Calculated properties

Within DFT (r2SCAN), BeCdSeTe (R3m) is found to have an electronic density of states near the Fermi level (within about 0.2 eV) of 0.228 states/eV per atom and an average band velocity magnitude at E_F of 5.414 10⁵ m/s.
Within DFT (PBE), Hf₂ZrAl (Pmm2) (ε_biax = +0.8% in the (010) plane) is found to have an electronic density of states near the Fermi level (within about 0.2 eV) of 0.879 states/eV per atom, an average band velocity magnitude at E_F of 2.682 10⁵ m/s, a strain energy of 1.356 meV per atom and an avg. in-plane stress (+ = tension) of 1.281 GPa.
Within DFT (LDA), CsCl-type CoSi is found to have an electronic density of states near the Fermi level (within about 0.2 eV) of 0.967 states/eV per atom, an average band velocity magnitude at E_F of 2.529 10⁵ m/s, a spin polarisation in the vicinity of the Fermi level of -36.27 % and a largest single-site spin moment (m_max) of 0.272 μB.
Within DFT (r2SCAN), NbSSe (R3m) (in the MoSSe lattice) is found to have an electronic density of states near the Fermi level (within about 0.2 eV) of 0.814 states/eV per atom and an average band velocity magnitude at E_F of 2.505 10⁵ m/s.
A free-standing 2D crystal of PbCrTe₃ was studied in DFT (PBE), where its theoretical bandgap energy equals 0.00 eV.
Within DFT (PBEsol), LiCdP (F-43m) (in the LiZnP lattice) (remark: without LO-TO splitting) is found to have a highest phonon wavenumber at q = 0 (without LO–TO splitting) of 404 1/cm.
Within rev-vdW-DF2, RuTaTe₄ (P2/m) is found to have an average volume per atom of 26.2 Å³/atom.
Ba2FeNbO6 (P4/mmm) (+0.8% biaxial strain in the (110) plane) was studied in CHGNet 0.3.0 (machine-learned potential), where its average volume per atom equals 14.1 Å³/atom.
Within PET-OMAD-S+D3(BJ) (machine-learned potential), NaAsSSe (R3m) is found to have a bulk modulus B of 51 GPa.
Within DFT (PBEsol), Na₂MnN₂ (P-3m1) is found to have a formation enthalpy of -0.09 eV atom⁻¹.
Within DFT (PBE), Ga2Al2N2AsP (P2) (+1% biaxial strain in the (001) plane) (remark: doubtful) is found to have an electronic density of states near the Fermi level (within about 0.2 eV) of 0.106 states/eV per atom.
AuBiSSe (R3m) was studied in DFT (r2SCAN), where its electronic density of states near the Fermi level (within about 0.2 eV) equals 0.148 states/eV per atom.
Ga5P2As2Sb (Cm) (-1% biaxial strain in the (001) plane) was studied in HSE06@PBE, where its theoretical smallest valence-to-conduction band gap at the same k-point equals 1.346 eV.
alpha-CuInSe₂ was studied in PW91, where its average volume per atom equals 25.4 Å³/atom. Experiment gives it a volume of 24.29 Å³/atom (diffraction).
4H-GeC (ε_biax = -2% in the (0001) plane) was studied in LDA+SOC, where its hole eff. mass (directional harmonic avg.) equals 0.470 m_0.
Within GLLB-SC, ordered Cd₀.₅Zn₀.₅S (P3m1) (+3% uniaxial strain parallel to [11-20]) is found to have a hole eff. mass (directional harmonic avg.) of 0.495 m_0.
NaAuSe (P6₃/mmc) was studied in DFT (r2SCAN), where its average volume per atom equals 22.9 Å³/atom.
Within DFT (r2SCAN), CrPS4 (C2/m) (-1.5% biaxial strain in the (001) plane) is found to have a magnetic moment per atom of 0.50 μB/atom.
Within DFT (PBE), Zr₂SnGeO₈ (I-42m) is found to have a bulk modulus B of 185 GPa.
Cd₂SO (P4/mmm) was studied in DFT (r2SCAN), where its theoretical bandgap energy equals 0.60 eV.
Fe₃Co₄PtPd₄ (Pmm2) (in the Fe₃Co₄PtNi₄ lattice) was studied in DFT (PBEsol), where its magnetic moment per atom equals 1.37 μB/atom.
Within r²SCAN+D3(BJ), CuBiSCl₂ (Cmcm) is found to have a cell length a of 4.011 Å, a length of lattice vector b of 12.55 Å, a c of 8.473 Å, a ρ_calc of 5.847 g/cc and an average distance from each atom to its closest neighbor of 2.543 Å. As measured, it has a = 3.978, b = 12.763, c = 8.604 Å (orthorhombic Cmcm, precession-assisted 3D electron diffraction, on the paper's own axes).
WMoN2 (Imm2) (+2% uniaxial strain along [100]) was studied in DFT (r2SCAN), where its maximum first-shell Mo–neighbour separation r_max equals 2.222 Å and its average strain perpendicular to the loading direction equals -0.455 %.
ReSSe (R3m) (on the lattice of WSSe) was studied in PBE+D3(BJ), where its electronic density of states near the Fermi level (within about 0.2 eV) equals 0.900 states/eV per atom and its average band velocity magnitude at E_F equals 2.692 10⁵ m/s.